Calculated properties

monoclinic RuRhCo$_{4}$ [C2/m] by SevenNet-l3i5 (machine-learned potential) -> min. optical phonon freq. at Γ (imag. as negative) -109.1 cm-1
Bi7SbTe12 [Pm] by PET-OMAD-S+D3(BJ) (machine-learned potential) -> min. optical phonon freq. at Γ (imag. as negative) 23.70 cm-1
HfMnAu6 [C2/m], +2.4% uniaxial strain along [010] by HISS -> near-Fermi-level density of states (DOS, window half-width ≈ 0.2 eV) 0.260 states/eV per atom, spin polarization near E$_{F}$ 4.10 %, largest single-site spin moment (m$_{max}$) 4.678 Bohr magnetons, elastic strain energy 2.295 meV per atom, uniaxial stress σ (positive in tension) 1.780 GPa
monoclinic RuO$_{4}$ (ruthenium tetroxide) [C2/c], +1% isotropic strain within the (001) plane by rev-vdW-DF2 -> average volume per atom 16 Å^3/atom
rhombohedral PrAuO$_{3}$ [R$\bar{3}$c] by SOGGA (remark: doubtful: the cell isn't fully relaxed) -> near-Fermi-level density of states (DOS, window half-width ≈ 0.2 eV) 1.432 states/eV per atom, spin polarization near E$_{F}$ 72.12 %, largest single-site spin moment (m$_{max}$) 1.551 Bohr magnetons
monoclinic Fe$_{2}$Co$_{2}$Cu$_{5}$Au$_{3}$ [Cm], -1.5% isotropic strain within the (001) plane by EAM (force field) -> average volume per atom 13 Å^3/atom
rhombohedral HgS (mercury sulfide) [R3m] by AM05 -> E$_{f}$ -0.3 eV atom⁻¹; vs experiment: HgS (P3121): formation enthalpy = -58.16 kJ/mol (298 K, red form)
triclinic Ag$_{3}$AuHg$_{2}$O$_{8}$ [P$\bar{1}$], ε_[100] = +1%, uniaxial by PBEsol -> calculated E$_{g}$ 0.6 eV
monoclinic ordered SnS$_{1.5}$Se$_{0.5}$ [C2/m], -1% isotropic strain within the (001) plane by r2SCAN+D3(BJ) -> average volume per atom 24 Å^3/atom
monoclinic Sn$_{2}$TaTe$_{6}$ [C2/m] by r2SCAN+rVV10 -> near-Fermi-level density of states (DOS, window half-width ≈ 0.2 eV) 0.362 states/eV per atom
monoclinic Hf$_{4}$Pt$_{3}$Ag [Pm] by r2SCAN -> near-Fermi-level density of states (DOS, window half-width ≈ 0.2 eV) 0.495 states/eV per atom, G$_{H}$ 46.21 GPa, Hill-averaged Young's modulus 127.2 GPa, polycrystalline Poisson's ratio ν (Hill average) 0.377, longitudinal wave velocity of the polycrystalline aggregate 3.893 km s⁻¹, aggregate shear-wave velocity V$_{S}$ 1.732 km s⁻¹
triclinic SeS (selenium monosulfide) [P1], +1% isotropic strain within the (001) plane by DSH -> calculated E$_{g}$ 3.2 eV
trigonal Ba$_{2}$SrAl$_{2}$SnSe$_{9}$ [P$\bar{3}$m1] by optB88-vdW (remark: doubtful: it includes the strain energy of another functional's geometry) -> E$_{f}$ -1.1 eV atom⁻¹
orthorhombic LaCe$_{5}$IrSe$_{2}$ [Amm2] by PBEsol -> average volume per atom 24 Å^3/atom
cubic InS (indium monosulfide) [Fm$\bar{3}$m], under 1.5 GPa pressure by rSCAN -> calculated E$_{g}$ 0.0 eV; vs experiment: InS (Pnnm) at ambient pressure: band gap = 1.9 eV (single crystal, 300 K, optical measurements)
rhombohedral TaCo [R$\bar{3}$m] by HSE06 (remark: doubtful) -> E − E(Pnma) 91.48 meV per atom